Calculated properties

| compound | symmetry | case | theory | atomic volume [Å^3/atom] | experiment |
|---|---|---|---|---|---|
| PtAgZn6 | P-6m2 | - | PBEsol | 14.1 | - |
| N2NaTa | R-3m | at p = 7.5 GPa | r²SCAN | 11.3 | - |
| Cs2F5OV | I4mm | - | r²SCAN+D3(BJ)-ATM | 19.8 | - |
| Bi3S4SbTe2 | Pm | - | r²SCAN+D3(BJ) | 28.4 | - |
| Al3Ga2InSb6 | P3m1 | at p = 3 GPa | HSEsol | 28.0 | - |
| ordered K0.5Li0.5CuBr2 | I222 | - | HSE06 | 29.5 | - |
| Al2CaZn2 | Fmmm | - | SOGGA | 18.6 | - |
| CsLuO2 | P6_3/mmc | - | r²SCAN | 17.8 | - |
| Ag2S3Si | Cc | - | MS0 | 21.3 | - |
| TaW | P2_1/m | - | TM | 16.7 | - |
| AlGa2P2Sb | Cm | (100) biaxial strain, ε = -1% | PBEsol | 22.4 | - |
| PbCdSe2 | R3m | - | LDA | 28.5 | - |
| stannite Cu2ZnGeSe4 | I-42m | - | r²SCAN | 21.8 | volume 21.73 Å³/atom (diffraction) |
| PbMg4S3Se2 | C2/m | - | PBEsol | 20.3 | - |
| Nb5Ru | P4/mmm | -0.8% uniaxial strain along [100] | PBEsol | 16.7 | - |
| ordered Si0.5Ge1.5C3 | Cm | - | GFN1-xTB (tight binding) | 11.0 | - |